First-principles data

- MoI2 (molybdenum iodide) [Cmce, orthorhombic]: PBE+D3 formation energy per atom -0.3 eV/atom [lab value: formation enthalpy = -105 kJ/mol]
- Ga4SnSe7 (gallium tin selenide) [Pc, monoclinic]: HSEsol cell length a 7.559 Å, lattice parameter b 6.662 Å, length of lattice vector c 13.008 Å, unit cell parameter beta 106.66 deg [lab value: a = 7.577, b = 6.666, c = 13.023 Å (293 K, X-ray diffraction, on the paper's own axes)]
- η-TiNi3 [P63/mmc]: PBE0 bulk modulus 216 GPa
- ZnCr2O4 [Fd-3m]: BLYP (remark: the highest of several) LO(Γ) frequency 627 cm^-1
- bowieite (Rh2S3): HSEsol cell length a 8.376 Å, lattice parameter b 5.925 Å, length of lattice vector c 6.084 Å [lab value: a = 8.462, b = 5.985, c = 6.138 Å (diffraction, on the paper's own axes)]
- α-GaCuO2: r²SCAN+D3 average volume per atom 11 A^3/atom [lab value: volume = 11.32 Å³/atom (diffraction)]
- Fe2BP3O12 [P63/m], on the r2SCAN+U structure: LAK calculated Eg 2.6 eV
- corundum-type Ti2O3: MS2 cell length a 5.100 Å, length of lattice vector c 13.724 Å [lab value: a = 5.15, c = 13.61 Å (α-Al2O3 type)]
- La3LuSe6 [Pnnm], on the r2SCAN+rVV10 structure: G0W0 from PBE calculated min. direct gap 1.28 eV [lab value: band gap = 1.26 eV (powder, diffuse reflectance)]
- ilmenite NaBiO3 [R-3]: optB86b-vdW formation energy per atom -1.3 eV/atom
- pyrite-type OsTe2, HSE06-optimized structure: DD-r²SCANH (remark: without spin–orbit coupling, which may invert its bands) calculated Eg 0.4 eV
- FeB-type ThSi: B3LYP cell length a 7.924 Å, lattice parameter b 4.296 Å, length of lattice vector c 5.984 Å [lab value: a = 7.88, b = 4.15, c = 5.89 Å (diffraction, on the paper's own axes)]
- rock-salt EuTe: RPBE (remark: the same as without the splitting, since it is a metal in RPBE) maximum Gamma-point phonon wavenumber with the LO-TO correction 97.7 cm^-1 [lab value: EuTe (phase not stated): zone-centre LO phonon = 145 cm⁻¹ (1.8 K, resonant Raman scattering)]
- Cs2AgBiBr6 [Fm-3m]: vdW-DF-cx isotropic shear modulus 10.1 GPa, isotropic Young's modulus 26.7 GPa, orientation-averaged Poisson's ratio 0.326, C11 45.4 GPa, C12 15.7 GPa, C13 15.7 GPa [lab value: Young's modulus = 22.6 GPa, C11 = 40.2 GPa (single crystal, 293 K, Brillouin light scattering), C12 = 19.4 GPa (single crystal, 293 K, Brillouin light scattering)]
- orthorhombic α-CuSCN: r²SCAN+D4 calculated Eg 2.6 eV [lab value: CuSCN (phase not stated): band gap = 3.4 eV (p-type)]
- L12-ordered Pt3Cr: OFR2 cell length a 3.873 Å [lab value: a = 3.874 Å (quoted Cr-Cr distance along the cube edge)]
- Gd5Si3 [P63/mcm]: r2SCAN formation energy per atom -0.7 eV/atom
- rock-salt TiN: r²SCAN+D3 C33 651 GPa, C44 182 GPa, C66 182 GPa [lab value: C44 = 163 GPa (cubic)]
- beta-YF3: HSE06+D3 cell length a 6.328 Å, lattice parameter b 6.833 Å, length of lattice vector c 4.372 Å [lab value: a = 6.367, b = 6.858, c = 4.393 Å (orthorhombic beta-YF3 type, 293 K, Pnma setting, X-ray diffraction, on the paper's own axes)]
- Sb2O5 [C2/c, monoclinic]: HSE06 formation energy per atom -1.2 eV/atom [lab value: formation enthalpy = -971.9 kJ/mol (298 K)]
- EuIrGe3 (europium iridium germanide) [I4mm, tetragonal]: PBE+D3 isotropic shear modulus 45.7 GPa, isotropic Young's modulus 119 GPa, orientation-averaged Poisson's ratio 0.305, C11 172 GPa, C12 52.0 GPa, C13 75.8 GPa
- Ho-Rh compound HoRh [Pm-3m, cubic]: optB86b-vdW average volume per atom 19 A^3/atom [lab value: volume = 19.26 Å³/atom (diffraction)]
- AlTa4C3 MAX phase: SCAN average volume per atom 13 A^3/atom [lab value: volume = 12.64 Å³/atom (293 K, diffraction)]
- Ce6Si4S17 [P-1], on the r2SCAN structure: HSE06 calculated Eg 3.6 eV [lab value: band gap = 2.56 eV (triclinic)]